First-principles data

When C15H10O2 (P-1) is measured, the volume is 9.78 Å³/atom (296 K, diffraction). According to optB86b-vdW, C15H10O2 (space group P-1) has a volume of 9.2 Å^3/atom.

According to PET-MAD-S 1.6 (machine-learned potential), Cd3ZnTe4 (space group P-43m) has a volume of 33.4 Å^3/atom.

According to PBEsol, Hg$_{4}$S$_{3}$Te$_{3}$Zn$_{2}$ (space group #156) (at p = 4.5 GPa) has a volume of 25.7 Å^3/atom.

Experimentally, unstrained AgBi3S5 (C2/m) has a volume of 24.46 Å³/atom (diffraction). At the PET-MAD-S 1.6 (machine-learned potential) level, AgBi3S5 (space group C2/m) (+1.5% biaxial strain in the (100) plane) shows a volume of 25.5 Å^3/atom.

At the PET-OMat-S (machine-learned potential) level, C$_{8}$Si$_{7}$W (space group #156) shows a volume of 10.8 Å^3/atom.

At the r²SCAN level, LiNa$_{3}$O$_{4}$ (space group #38) (remark: doubtful: it relaxed to a cell whose proportions differ from the given one's by over 8%) shows a volume of 13.3 Å^3/atom.

According to HISS, Co$_{2}$GaIr$_{2}$Mn$_{2}$Si (space group #115) has a volume of 13.0 Å^3/atom.

According to r²SCAN, Ga$_{4}$HfZn$_{2}$Zr (space group #139) has a volume of 16.3 Å^3/atom.

At the PBEsol level, Mo3Cr5 (space group P4/mmm) shows a volume of 12.8 Å^3/atom.

According to PBEsol, Ni8AuInSn2 (space group P3m1) has a volume of 13.3 Å^3/atom.

At the PET-OMat-S (machine-learned potential) level, CuPdRhZr (space group #47) shows a volume of 15.4 Å^3/atom.

At the PBEsol level, LaSeTeTl (space group #160) shows a volume of 33.4 Å^3/atom.

When unstrained Li3TaO4 (C2/c) is measured, the volume is 9.43 Å³/atom (293 K, diffraction). According to MACE-MPA-0 (machine-learned potential), β-Li3TaO4 (space group C2/c) (-2% uniaxial strain along [100]) has a volume of 9.6 Å^3/atom.

According to r²SCAN, RhSi$_{2}$V$_{5}$ (space group #115) has a volume of 12.8 Å^3/atom.

In experiments on CdO (Fm-3m), the volume is 12.94 Å³/atom (diffraction). According to r²SCAN, CdO (space group P63mc) has a volume of 16.5 Å^3/atom.

At the PBEsol level, GeInSb (space group #8) shows a volume of 24.0 Å^3/atom.

According to HSE12s, Pb$_{3}$Pt$_{2}$ (space group #164) has a volume of 24.1 Å^3/atom.

At the CHGNet 0.3.0 (machine-learned potential) level, As$_{3}$PPu$_{4}$ (space group #221) (biaxially strained by +0.5% in the (001) plane) shows a volume of 24.2 Å^3/atom.

At the WC level, Br$_{6}$K$_{3}$Sb (space group #225) shows a volume of 38.3 Å^3/atom.

Experiment gives C8H7BrO2Ru (P-1) a volume of 12.71 Å³/atom (298 K, diffraction). According to PET-MAD-S 1.6+D3(BJ) (machine-learned potential), C8H7BrO2Ru (space group P-1) has a volume of 11.8 Å^3/atom.

Experiment gives Pt2V (Immm) a volume of 14.39 Å³/atom (diffraction). At the MACE-MPA-0 (machine-learned potential) level, Pt$_{2}$V (space group #141) shows a volume of 14.8 Å^3/atom.

According to PET-OMAD-S (machine-learned potential), ordered Sc<sub>4</sub>Al<sub>0.5</sub>In<sub>0.5</sub>BiN<sub>2</sub> (space group Imm2, No. 44) (+2% biaxial strain parallel to (001)) has a volume of 17.2 Å^3/atom.

According to r²SCAN, D019 InTi$_{3}$ (space group #194) has a volume of 18.0 Å^3/atom.

According to r2SCAN-L, AuCaMgSi$_{2}$ (space group #119) has a volume of 19.3 Å^3/atom.